DFT results

crystal & space group & measured & method & cell volume per atom [Å^3/atom] \\
\hline
YbRuB$_{4}$ & No. 55 & - & r²SCAN & 9.9 \\
CsLiSrI4 & P21/m & - & r2SCAN+rVV10 & 41.3 \\
CdPdCl$_{4}$ & No. 14 & - & r2SCAN+rVV10 & 23.3 \\
CaRh$_{2}$In$_{5}$ & No. 71 & - & r²SCAN & 22.5 \\
Bi$_{2}$MnRhO$_{8}$ & No. 65 & - & r²SCAN & 12.1 \\
Pd3Pt2Au2 & P-1 & - & r²SCAN & 15.7 \\
CePt3Al5 & Pnma & volume 17.29 Å³/atom (291 K, diffraction) & r²SCAN & 17.4 \\
K$_{2}$Li$_{2}$P$_{2}$O$_{7}$ & No. 15 & - & r²SCAN & 13.1 \\
Mg$_{3}$AsN & No. 127 & - & r²SCAN & 14.9 \\
Ag$_{2}$PoBr$_{8}$ & No. 12 & - & r2SCAN+rVV10 & 33.4 \\
BaCoZn$_{2}$Ga & No. 123 & - & r²SCAN & 21.0 \\
Ru$_{2}$CrAl & No. 123 & - & r²SCAN & 13.1 \\
LiVHP$_{3}$O$_{10}$ & No. 13 & - & r2SCAN+U & 13.4 \\
MgZnGa$_{2}$ & No. 63 & - & r²SCAN & 17.5 \\
Hf3Pt4Bi2Sb2 & I-42m & - & r²SCAN & 23.7 \\
SmAgSi & No. 189 & - & r²SCAN & 20.9 \\